First-principles data

formula; space group; case; method; remark; result; measured
Cs₄Cu₂PSb; Amm2, No. 38; -; TASK; -; conduction-band effective mass 0.49 m₀; -
In₂Au₄BiSb; Amm2, No. 38; +1.6% strain along [010], no Poisson relaxation; DFT-r2SCAN; doubtful; strain energy Es 1.756 meV/atom; -
V₃Cr₃Ge₂; R32, No. 155; (0001) biaxial strain, ε∥ = +1.6%, ε⊥ = 0; optB88-vdW; -; calculated E_gap 0.0 eV; -
Mg₃Y₄Fe₂; P2/m, No. 10; -; DFT-HSE06; doubtful: it relaxed to a cell whose proportions differ from the given one's by over 8%; calculated E_gap 0.0 eV; -
Ag₃InAl₂Se₆; I2₁2₁2₁, No. 24; -; DFT-PBEsol; -; "harmonic mean of the directional hole effective masses 0.238 m₀; energy per atom referenced to the I4̄ atomic arrangement 0.488 meV/atom"; -
HfTi5Ge4; P4/m; -; WC; -; density of states N(E) averaged over approximately EF ± 0.2 eV 0.848 states/eV per atom; -
NbWMn₂; P4/mmm, No. 123; ordered P4/mmm structure with 33% unlike-atom pairs; DFT-r2SCAN; -; "density 11.73 g cm⁻³; average nearest-neighbour interatomic distance 2.596 Å"; -
zirconium monotelluride; Fm3̄m, No. 225; -; vdW-DF-cx; -; "density of states N(E) averaged over approximately EF ± 0.2 eV 1.026 states/eV per atom; mean Fermi velocity ⟨vF⟩ 5.815 10⁵ m/s; total energy with respect to the P6̄m2 structure 404.5 meV/atom"; -
CaScMn₂Ge₂; P3̄m1, No. 164; parallel spins; DFT-r2SCAN; -; "density of states N(E) averaged over approximately EF ± 0.4 eV 0.599 states/eV per atom; degree of spin polarisation around EF -53.46 %; largest single-site spin moment (m_max) 3.763 μ_B"; -
titanium monosulphide; P6̄m2, No. 187; -; DFT-PBEsol; -; volume 14 Å^3/atom; TiS (R-3m): volume 14.86 Å³/atom (diffraction)
Fe2PdAlC; P4/mmm; -; DFT (LDA); doubtful; "C44 36.12 GPa; magnetocrystalline anisotropy energy (MAE, easy axis positive) -0.074 meV/atom; magnetocrystalline anisotropy constant K (K > 0 for an easy axis) -1.071 MJ/m³; orbital part of the moment on the most strongly magnetic element 0.015 μ_B; polycrystalline Poisson's ratio ν (Hill average) 0.344; aggregate compressional wave velocity VP 6.492 km/s"; -
Au5Li4; I4/mmm; -; PET-OMat-S (machine-learned potential); -; E_f -0.4 eV per atom; -
NiSeTe; P2₁3, No. 198; -; BEEF-vdW; -; E_f -0.2 eV per atom; -
Y₃Rh₂Pt; P4/mmm, No. 123; -; DFT-r2SCAN; -; "density 9.087 g cm⁻³; average nearest-neighbour interatomic distance 2.974 Å; a-axis lattice constant 3.433 Å; c lattice constant 10.35 Å; average distance from the Y site to its 8 nearest neighbors 2.978 Å"; -
TiMnFe2Ir2Al2; I-4; -; rMS-RPBEl; -; "density of states N(E) averaged over approximately EF ± 0.4 eV 0.447 states/eV per atom; degree of spin polarisation around EF 70.48 %; largest single-site spin moment (m_max) 3.141 μ_B"; -
antiferroelectric lead(II) zirconate; -; (001) plane strained biaxially by +2%; DFT-HSE06; -; volume 15 Å^3/atom; unstrained PbZrO3 (Pbam): volume 14.27 Å³/atom (100 K, diffraction)
TiNbPd₈; P4/m, No. 83; -; DFT-r2SCAN; -; volume 15 Å^3/atom; -
Ca₂PdH₄; I4/mmm, No. 139; -; PET-MAD-S 1.6 (machine-learned potential); -; minimum optical phonon frequency ω_min at the Γ point (imaginary modes negative) 119.2 cm-1; -
Au₂Sn₃Pb; Pn3̄m, No. 224; -; DFT-PBEsol; without LO-TO splitting; highest Γ-point phonon frequency 132 cm-1; -
α-nickel sulphide; -; (0001) plane strained biaxially by -0.75%; DFT-r2SCAN; -; (0001) out-of-plane strain 0.740 %; -
HfNi₃Si₄; Pm, No. 6; -; DFT-r2SCAN; -; density of states N(E) averaged over approximately EF ± 0.2 eV 0.372 states/eV per atom; -
tin sesquiselenide; R3̄m, No. 166; -; DFT-HSE06; -; density of states N(E) averaged over approximately EF ± 0.2 eV 0.120 states/eV per atom; -
MoW2C; Cmcm; -; PET-OMat-S (machine-learned potential); -; volume 13 Å^3/atom; -
B₆P₃BiSb₂; P3m1, No. 156; -; DFT-HSE06; doubtful; calculated smallest valence-to-conduction band gap at the same k-point 0.901 eV; -